DFT results

[optB88-vdW] alpha-V₂Zn₃O₈: theoretical widest gap in the density of states around E_F = 2.833 eV, theoretical gap between the highest occupied and lowest unoccupied levels = 2.833 eV [measured: band gap = 2.96 eV (powder, UV-vis absorption edge with integrating sphere)]
[hybrid DFT (HSE06)] GaCdNO (space group Pca2₁), Pb atom occupying a Ga lattice site (Pb_Ga), 1 of 8 replaced: theoretical widest gap in the density of states around E_F = 1.147 eV, theoretical gap between the highest occupied and lowest unoccupied levels = 0.000 eV
[r²SCANh] Eu₂SiS₄ (space group P2₁/m), Lu atom occupying a Eu lattice site (Lu_Eu) (site 2 of 2), 12.5% Lu doping: theoretical widest gap in the density of states around E_F = 0.740 eV, theoretical gap between the highest occupied and lowest unoccupied levels = 0.000 eV
[HSEsol] Zn₇S₄Se₃ (space group R3m): theoretical widest gap in the density of states around E_F = 2.566 eV, theoretical gap between the highest occupied and lowest unoccupied levels = 2.566 eV
[hybrid DFT (HSE06)] ordered Mg₀.₁₂₅Zn₀.₈₇₅O (space group R3m), Sn atom occupying a Zn lattice site (Sn_Zn) (site 4 of 7), 1 of 21 replaced: theoretical widest gap in the density of states around E_F = 1.013 eV, theoretical gap between the highest occupied and lowest unoccupied levels = 0.766 eV, net μ_spin per cell = 0.000 μ_B, highest spin magnetic moment among all atomic sites = 0.000 μ_B
[hybrid DFT (HSE06)] Zn₅HgS₄Te₂ (space group R3): theoretical widest gap in the density of states around E_F = 1.550 eV, theoretical gap between the highest occupied and lowest unoccupied levels = 1.550 eV
[DD-r²SCANH] ordered MgSe₀.₅Te₀.₅ (space group Cm), Sb atom occupying a Se lattice site (Sb_Se) (site 2 of 2), 1 of 12 replaced (remark: doubtful): theoretical widest gap in the density of states around E_F = 1.844 eV
[GFN1-xTB (tight binding)] SnSi₅C₆ (space group Cm), In atom occupying a Si lattice site (In_Si) (site 2 of 5), 1 of 15 replaced: theoretical widest gap in the density of states around E_F = 2.546 eV, theoretical gap between the highest occupied and lowest unoccupied levels = 0.000 eV
[TASK] HfCu₂SSe₂ (space group P1̄), neutral Cu-on-Hf antisite defect (Cu_Hf), 24-atom simulation cell: theoretical widest gap in the density of states around E_F = 1.003 eV, theoretical gap between the highest occupied and lowest unoccupied levels = 0.000 eV
[DD-r²SCANH] aluminate sodalite Al₆Cd₄O₁₂S: theoretical widest gap in the density of states around E_F = 6.062 eV, theoretical gap between the highest occupied and lowest unoccupied levels = 6.062 eV
[hybrid DFT (HSE06)] ordered CdS₀.₂₅Se₀.₇₅ (space group P3m1), Ag atom occupying a Cd lattice site (Ag_Cd) (site 3 of 8), 1 of 24 replaced: theoretical widest gap in the density of states around E_F = 1.299 eV, theoretical gap between the highest occupied and lowest unoccupied levels = 0.000 eV
[r²SCAN+D4] Al8NP7 (space group P-4m2), neutral O interstitial, 64-atom cell: theoretical widest gap in the density of states around E_F = 1.349 eV, theoretical gap between the highest occupied and lowest unoccupied levels = 1.349 eV
[hybrid DFT (HSE06)] Ba₂Ca₂PBiO (space group I4mm): theoretical widest gap in the density of states around E_F = 0.902 eV, theoretical gap between the highest occupied and lowest unoccupied levels = 0.902 eV
[hybrid DFT (HSE06)] ordered Sn₀.₂₅Ge₀.₇₅Te (space group Pm): theoretical widest gap in the density of states around E_F = 0.605 eV, theoretical gap between the highest occupied and lowest unoccupied levels = 0.605 eV
[hybrid DFT (HSE06)] CoNaK₂N₆O₁₂ (space group Fm3̄), neutral O vacancy (V_O), 44-atom simulation cell: theoretical widest gap in the density of states around E_F = 2.723 eV, theoretical gap between the highest occupied and lowest unoccupied levels = 2.723 eV
[r²SCAN0] Cu3N (space group Pm-3m): theoretical widest gap in the density of states around E_F = 1.707 eV, theoretical gap between the highest occupied and lowest unoccupied levels = 1.707 eV [measured: optical gap = 1.92 eV (anti-ReO3, UV-vis absorption)]
[hybrid DFT (HSE06)] chalcopyrite InCuTe₂, Pb atom occupying a Cu lattice site (Pb_Cu), 1 of 8 replaced: theoretical widest gap in the density of states around E_F = 0.640 eV, theoretical gap between the highest occupied and lowest unoccupied levels = 0.000 eV [measured: undoped InCuTe2 (chalcopyrite, I-42d): band gap = 0.95 eV (298 K)]
[DSH] Th₃N₄ (space group R3̄m), P atom occupying a N lattice site (P_N) (3-fold site), 25% P doping: theoretical widest gap in the density of states around E_F = 2.135 eV, theoretical gap between the highest occupied and lowest unoccupied levels = 2.135 eV [measured: undoped Th3N4 (R-3m): band gap = 1.7 eV]
[HSEsol] MoSeTe, P atom occupying a Te lattice site (P_Te) in a sheet, 1 of 12 replaced: theoretical widest gap in the density of states around E_F = 0.857 eV, theoretical gap between the highest occupied and lowest unoccupied levels = 0.682 eV, net μ_spin per cell = 1 μ_B, highest spin magnetic moment among all atomic sites = 0.211 μ_B
[B1WC] ordered In₀.₅Al₀.₅P₀.₇₅As₀.₂₅ (space group Cmm2), neutral Al-on-In antisite defect (Al_In), 32-atom simulation cell: theoretical widest gap in the density of states around E_F = 2.027 eV, theoretical gap between the highest occupied and lowest unoccupied levels = 2.027 eV
[TASK] LuYLa₂O₆ (space group R3): theoretical widest gap in the density of states around E_F = 5.675 eV, theoretical gap between the highest occupied and lowest unoccupied levels = 5.675 eV
[hybrid DFT (HSE06)] ZnGePAs (space group I2₁2₁2₁), Si atom occupying a P lattice site (Si_P), 1 of 8 replaced: theoretical widest gap in the density of states around E_F = 1.265 eV, theoretical gap between the highest occupied and lowest unoccupied levels = 0.000 eV
[hybrid DFT (HSE06)] VBiO₄ (space group Pnna), W atom occupying a vanadium lattice site (W_V), 1 of 8 replaced: theoretical widest gap in the density of states around E_F = 1.872 eV, theoretical gap between the highest occupied and lowest unoccupied levels = 0.576 eV, net μ_spin per cell = 1 μ_B, highest spin magnetic moment among all atomic sites = 0.453 μ_B
[DD-RSH-CAM] Al₂Ga₃B₃P₈ (space group P222), neutral B-on-Al antisite defect (B_Al), 32-atom simulation cell: theoretical widest gap in the density of states around E_F = 1.615 eV, theoretical gap between the highest occupied and lowest unoccupied levels = 1.615 eV